Task: estimate the r²SCAN+D3(BJ) result for monoclinic SnPt₄S₁₀ (C2/m) (at 4.5 GPa).
Answer: calculated E_g (direct) 0.774 eV

Task: estimate the HSE06 result for orthorhombic VCu₂ (Immm).
Answer: near-Fermi-level density of states (DOS, window half-width ≈ 0.2 eV) 0.220 states/eV per atom and mean magnitude of the group velocity on the Fermi surface 5.724 10⁵ m/s

Q: What does r2SCAN give for tetragonal CuCd₂AlTe₄ (I4̄2m)?
A: The calculated band-gap energy is 1.3 eV.

Q: What does vdW-DF-cx give for trigonal WMoSeTe₃ (P3m1)?
A: The E_f is -0.2 eV atom⁻¹.

Q: What does PBEsol give for PbCu3O4 (Pc)?
A: The near-Fermi-level density of states (DOS, window half-width ≈ 0.4 eV) is 0.715 states/eV per atom, the DOS spin polarization near E_F is -13.20 % and the maximum atom-resolved spin moment is 0.292 μB.

Q: What does PBEsol give for monoclinic Rh₆Pt (C2/m)?
A: The E_f is 0.0 eV atom⁻¹.

Q: What does HSEsol give for half-Heusler ErNiSb?
A: The mean atomic volume is 20 Å³/atom.
Experiment gives it a volume of 20.55 Å³/atom (diffraction).

Q: What does r²SCAN+D3(BJ) give for monoclinic PdV₂S₂Se₄ (C2/m)?
A: The near-Fermi-level density of states (DOS, window half-width ≈ 0.2 eV) is 0.259 states/eV per atom.

Q: What does PBEsol+SOC give for In3Al2B3P8 (P222) (+2% biaxial strain in the (010) plane)?
A: The calculated E_g (direct) is 0.635 eV.

Q: What does r2SCAN give for tetragonal Sr₂Au₄AgSn₃ (P4̄m2) (+2% biaxial strain in the (001) plane, other dimensions held)?
A: The near-Fermi-level density of states (DOS, window half-width ≈ 0.2 eV) is 0.344 states/eV per atom, the total energy per atom referenced to zero strain is 8.541 meV/atom and the mean in-plane stress σ_∥ (positive = tensile) is 2.625 GPa.

Task: estimate the HSE06 result for hexagonal Na₂NbVS₄ (P6̄m2) (remark: doubtful).
Answer: hole conductivity effective mass (directional harmonic mean) 0.509 m₀

Task: estimate the HSE06+D3 result for triclinic C₃₄H₅₄Te₂ (P1̄).
Answer: calculated E_g (direct) 2.981 eV and hole conductivity effective mass (directional harmonic mean) 1.739 m₀